First-principles data

In experiments on LaSi2 (tetragonal, ThSi2 type, I41/amd), the density is 5 g/cm³.
Task: estimate the DFT-PBE result for lanthanum disilicide (P6/mmm).
Answer: crystallographic density Dx 4.98 g/cm³, E_hull (compound itself excluded from the hull) 26 meV/atom, E_coh per atom 5.09 eV/atom and density of states at the Fermi level 0.78 per eV per atom

Task: estimate the DFT (LDA) result for K2LuYO4 (P2/m).
Answer: net spin moment 0.0 μB per atom

Task: estimate the DFT-r2SCAN result for HfO2: monoclinic HfO2 with 1 N and 1 Si added, and 1 O removed, in charge state +2, structure f9b45b.
Answer: energy difference ΔE with respect to the starting configuration -0.14 eV

Q: What does DFT-r2SCAN give for H_{i} in YNi4Cd (F-43m)?
A: The binding energy Eb of one inserted H atom is 0.26 eV, the relaxation volume of one H interstitial is 4.2 Å³ and the difference in total cell magnetic moment (with minus without one interstitial H atom) is -0.40 Bohr magnetons.

Task: estimate the DFT-r2SCAN result for Os2AuAl3 (P4/mmm).
Answer: mean atomic volume 14 Å³ per atom

Q: What does DFT-r2SCAN give for B2 PdCu?
A: The crystallographic density Dx is 10.67 g/cm³, the E_hull (compound itself excluded from the hull) is -15 meV/atom, the E_coh per atom is 4.12 eV/atom and the density of states at the Fermi level is 0.55 per eV per atom.

Task: estimate the r2SCAN+rVV10 result for Li3Sc4Po8 (P-3m1).
Answer: crystallographic density Dx 7.23 g/cm³, E_hull (compound itself excluded from the hull) 21 meV/atom, E_coh per atom 3.80 eV/atom and density of states at the Fermi level 0.19 per eV per atom

Task: estimate the DD-RSH-CAM with spin-orbit coupling result for sulvanite-type copper tantalum telluride.
Answer: calculated DD-RSH-CAM minimum direct gap minus fundamental gap 0.68 eV

Q: What does DD-r2SCANH with spin-orbit coupling give for hafnium oxysulfide (P2_13)?
A: The DD-r²SCANH direct–fundamental gap difference Eg,dir − Eg is 0.81 eV.

Task: estimate the DD-RSH-CAM, with the vacuum from r2SCAN+rVV10 result for the (010) surface of PbVO3Cl (Pca21).
Answer: depth of the valence band maximum below the vacuum level from DD-RSH-CAM 8.25 eV and electron affinity χ calculated with DD-RSH-CAM 4.94 eV

Q: What does DFT-r2SCAN give for H|Si3Ge2|H at +1% strain with 6×10¹² electrons per cm²?
A: The bandgap Stark shift is -179 meV.

Measurements on UAsTe (I4/mmm) find an ordered moment of 1.29 μB (for U, neutron diffraction) and a saturation moment per atom of 0.43 μB (magnetization).
Task: estimate the DFT-r2SCAN result for UAsTe (I4/mmm) (remark: the magnetic order is undecided).
Answer: maximum on-site magnetic moment 2.34 Bohr magnetons, saturation magnetic polarisation Js 0.36 T, unsigned degree of spin polarisation at EF 76 % and min(E_non-FM) − EFM 3 meV per magnetic atom

Task: estimate the r2SCAN+rVV10 result for iridium monoboride (P-6m2).
Answer: E_form -0.2 eV/atom

Q: What does VASP (PBE-D3) give for BPO4 with the ATS framework at 380 K and 8 bar (pure Cl2)?
A: The heat released on adsorption is 38.8 kJ mol⁻¹, the barrier to molecular transport through the crystal is 0.976 RT and the log₁₀ of Henry's constant KH in mmol/(g·bar) is 1.51.

Q: What does VASP (PBEsol with hybrid band edges) give for aluminum-doped 4H-SiC with a doping concentration of 10^17.2 cm⁻³, annealed at 1200 °C after growth at 1400 °C, an anion share of 1 and a hydrogen pressure of 10^−1 bar (remark: hydrogen from H2 or its compound with the anion, whichever gives it the lower chemical potential)?
A: The log10 hole carrier concentration (cm-3) is 15.38 and the dopant supersaturation is -1.13 eV.

Task: estimate the DFT-HSE06 result for Cs2MgF4 (I4/mmm).
Answer: calculated bandgap 8.4 eV

Task: estimate the r2SCAN+rVV10 result for β-hafnium nitride iodide.
Answer: crystallographic density Dx 8.58 g/cm³, E_hull (compound itself excluded from the hull) 40 meV/atom and E_coh per atom 5.95 eV/atom

Task: estimate the r2SCAN+rVV10 result for ordered CuAlSe0.5S1.5 (Pm).
Answer: net spin moment 0.0 μB per atom

Q: What does DFT-r2SCAN give for an Ir2Si(111) slab (Pnma)?
A: The specific surface energy is 2.4 J/m2.

Q: What does DFT-r2SCAN give for CaPtH4 (I4/mcm)?
A: The net spin moment is 0.0 μB per atom.

Q: What does r2SCAN+rVV10 give for a CaCuSb(10-12) slab (P6_3/mmc)?
A: The specific surface energy is 0.9 J/m2.

Q: What does r2SCAN+rVV10 give for a Cs2NbVO6(10-2) slab (P2_1/m) (remark: perhaps lowered by a distortion)?
A: The specific surface energy is 0.3 J/m2.

Q: What does DFT-HSE06 give for diamond (111) terminated with 2/3 F and 1/3 H under −1.5% strain?
A: The ionization energy is 7.22 eV and the electron affinity χ is 1.87 eV.

Experimentally, SnS2 (2H polytype, hexagonal layered, P-3m1) has an ionisation energy of 6.44 eV (single crystal, (001) face, 300 K, XPS valence band and secondary electron cut-off).
Q: What does r2SCAN+rVV10 give for the (001) surface of SnS2 (P42/nmc)?
A: The ionization potential (IP) is 6.4 eV.

Q: What does DFT-HSE06 give for KNa2BN2 (I4/mmm)?
A: The calculated bandgap is 3.2 eV.

Task: estimate the HSE06 with charge correction, and PBE+U band edges corrected to HSE06 result for Mg in Al16Ga20N36.
Answer: energy level above the valence-band maximum (VBM) 0.4775 eV

Q: What does our DFT code (r2SCAN) give for AlSb:Zn ([Zn] = 10^18.7 cm⁻³, growth temperature 520 °C, anion share 0.5) (remark: in holes, at the solubility limit)?
A: The log10 of the doping limit in cm⁻³ is 19.98.

Q: What does DFT-r2SCAN give for Ca3GeO4Cl2 (Pnma)?
A: The net spin moment is 0.0 μB per atom.

Q: What does DFT-r2SCAN give for TiGeSi (Cmcm)?
A: The E_form is -0.5 eV/atom.

Q: What does DFT-r2SCAN give for BaIn (Pm-3m)?
A: The crystallographic density Dx is 5.40 g/cm³.

Task: estimate the learned potential, on a structure that it relaxed and DFT didn't result for a TiW2Cu(001) slab (P4/nmm).
Answer: E_ads(H) from an ML potential on its own relaxed geometry without DFT relaxation -0.57 eV, CH3 adsorption energy E_ads by machine-learned force field (MLFF-optimised geometry, not re-optimised with DFT) 0.13 eV and E_ads(H) − E_ads(CH3) (ML potential energies and geometry, not DFT-relaxed) -0.69 eV

Q: What does DFT-r2SCAN give for ZrSnTe (P4/nmm)?
A: The net spin moment is 0.0 μB per atom.